Crystal  Space group  Case  Method  Result  observed
Fe2Al  I4/mmm  -  DFT-r2SCAN  net magnetization 1.63 Bohr magnetons per atom  -
LiSbSe2  C2/c  -  DFT-r2SCAN  net magnetization 0.00 Bohr magnetons per atom  -
BaPb4S5  R-3m  -  r²SCAN+rVV10  ΔHf -1.01 eV/atom  -
SrCu2O4  Ibam  temperature: 300  DFT-r2SCAN  LTC in the direction of easiest heat flow at room temperature from the phonon Boltzmann equation at the r2SCAN level 23.75 W/m-K; average LTC at room temperature excluding isotope scattering, from r2SCAN Boltzmann transport calculations 11.05 W/m-K; 4-phonon to total scattering rate ratio for heat-carrying modes (phonon BTE, r2SCAN, 300 K) 8 %; phonon mean-free-path at a normalised accumulated thermal conductivity of 0.5 at room temperature (Peierls–Boltzmann equation, r²SCAN) 13.5 nm  -
NbAs  I41md  -  vdW-DF3-opt2  theoretical E_gap 0.00 eV  band gap = 0 eV (metallic, no gap)
Ba2Bi3  Immm  -  r²SCAN+rVV10  width of the photon-energy range with indefinite permittivity 0.36 eV; C*ab 2; L* value 77; redness (a*) 1; yellowness (b*) 2; minimum plasma frequency over polarization directions 1.04 eV  -
Th2(CN2)N2  Cmce  -  DFT-r2SCAN  electronic dielectric permittivity εel (r2SCAN meta-GGA) 6.00  -
PtO  P42/mmc  -  DFT-PBEsol  PBEsol (∂P/∂T)_V at room temperature 3.13 MPa/K; magnitude of the PBEsol mean coefficient of linear thermal expansion αL at room temperature 5.2 ppm/K  -